[DFT (r2SCAN)] lanthanum monosilicide (Cmcm, no. 63): volume = 26 Å³/atom; vs expt.: LaSi (Pnma): volume = 25.16 Å³/atom (diffraction)
[hybrid DFT (HSE06)] TlSbO3 (R-3, no. 148): volume = 21 Å³/atom; vs expt.: TlSbO3 (P6322): volume = 17.40 Å³/atom (diffraction)
[r²SCAN+rVV10] CsInSeCl2 (Pnma, no. 62): volume = 32 Å³/atom
[r²SCAN+rVV10] ThTe3 (Cmcm): volume = 32 Å³/atom
[r²SCAN+rVV10] scandium orthovanadate (P2/c, no. 13): volume = 10 Å³/atom; vs expt.: ScVO4 (I41/amd): volume = 11.79 Å³/atom (296 K, diffraction)
[optB86b-vdW] Ti3N3IF2 (Pmmm, no. 47): volume = 15 Å³/atom
[r²SCAN+rVV10] KSnSb (P3m1): volume = 36 Å³/atom; vs expt.: KSnSb (P63mc): volume = 35.89 Å³/atom (diffraction)
[DFT (PBEsol)] CaCuAl (P-6m2, no. 187): volume = 21 Å³/atom
[hybrid DFT (HSE06)] BeIn2O4 (I4/mmm, no. 139): volume = 10 Å³/atom
[DFT (r2SCAN)] Ti4Tc2C5 (P-3m1, no. 164): volume = 10 Å³/atom
[hybrid DFT (HSE06)] PbCl2-type thorium disulphide (Pnma, no. 62): volume = 22 Å³/atom; vs expt.: volume = 22.29 Å³/atom (diffraction)
[rev-vdW-DF2] PbSn3Se2S2 (Pm, no. 6): volume = 26 Å³/atom